Simulation summary

PBE run on Hf3ZrN4 [R-3m] finished: average volume per atom = 12 Å³/atom
optB88-vdW run on AgInNF [P3m1] finished: average volume per atom = 19 Å³/atom
rev-vdW-DF2 run on molybdenum sulfoselenide (MoSeS) [P-3m1], -1% strain applied along the [11-20] axis finished: average volume per atom = 19 Å³/atom
LDA run on cubic trisilicon tetranitride finished: average volume per atom = 8 Å³/atom; vs lab value: Si3N4 (P63/m): volume 10.39 Å³/atom (150 K, diffraction)
PBEsol run on Ge2STe [Cm], +1% (001) biaxial strain finished: average volume per atom = 23 Å³/atom
PET-OMat-S+D3(BJ) (machine-learned potential) run on Mg2CaHgO4 [R3m], under 5 GPa finished: average volume per atom = 11 Å³/atom
PBE run on CaGa2Se4 [I-4] finished: average volume per atom = 28 Å³/atom; vs lab value: CaGa2Se4 (Fddd): volume 25.00 Å³/atom (diffraction)
SevenNet-0+D3(BJ) (machine-learned potential) run on WMoS2Te2 [P3m1] finished: average volume per atom = 20 Å³/atom